Computed values

Sn2GeSe6 (P-31m, no. 162)
functional: MACE-MPA-0+D3(BJ) (machine-learned potential)
lowest ω_opt(Γ) (< 0 if imaginary): 41.16 1/cm

ordered AlP0.875As0.125 (R3, no. 146)
functional: optB88-vdW
V/N: 19.5 A^3/atom

TiVO4 (Pnc2, no. 30), ε_[001] = -3%, uniaxial
functional: DFT (LDA)
theoretical bandgap: 0.00 eV

W2ZrS3Se3, ultrathin sheet
functional: DFT-PBEsol
remark: doubtful
ionization energy: 5.70 eV

Mn3InC (Pm-3m, no. 221), ferromagnetic (111) planes stacked antiferromagnetically
functional: PW91
remark: doubtful: it includes the strain energy of another functional's geometry
ΔE vs. FM start: -20.20 meV per Mn atom

RuMnCoSi (F-43m, no. 216)
functional: vdW-DF-cx
V/N: 11.8 A^3/atom

CsKPtF6 (F-43m, no. 216), ε_[111] = +2%, uniaxial
functional: B3LYP
theoretical bandgap: 5.11 eV

WNb2CN2 (Immm)
functional: DFT-PBE
crystal density: 10.56 g/cm^3
average nearest-neighbour interatomic distance: 2.172 Å
lattice parameter along the a axis: 3.088 Å
unit-cell parameter b: 4.386 Å
c-axis lattice parameter: 9.510 Å
mean bond length between the W site and its 6 nearest neighbours: 2.201 Å

Ag4In2SnSb (Pmm2), at 1.5 GPa
functional: DFT-PBEsol
density of states N(E) averaged over approximately EF ± 0.2 eV: 0.385 states/eV per atom

ilmenite-type AgBiO3
functional: MACE-MPA-0 (machine-learned potential)
V/N: 15.3 A^3/atom
expt.: volume 14.81 Å³/atom (diffraction)

ordered Ge0.5Sn0.5Se (Pma2, no. 28)
functional: HSE06@PBE
theoretical minimum vertical band gap: 0.793 eV

AlBNP (P3m1), -1% biaxial strain in the (0001) plane
functional: HSE06@PBE
theoretical minimum vertical band gap: 2.192 eV

GaAlNAs (R3m), -1% uniaxial strain along [0001]
functional: DFT-PBE
V/N: 16.5 A^3/atom

Ti3Al3C5 (P63/mmc), on the lattice of Hf3Al3C5
functional: DFT-PBEsol
density of states N(E) averaged over approximately EF ± 0.4 eV: 0.154 states/eV per atom

GaS, ultrathin sheet
functional: DFT (r2SCAN)
remark: doubtful
lowest ω_opt(Γ) (< 0 if imaginary): 72.90 1/cm

ordered HgS0.8Se0.2 (I-4m2, no. 119)
functional: r²SCAN+D3(BJ)
theoretical bandgap: 0.00 eV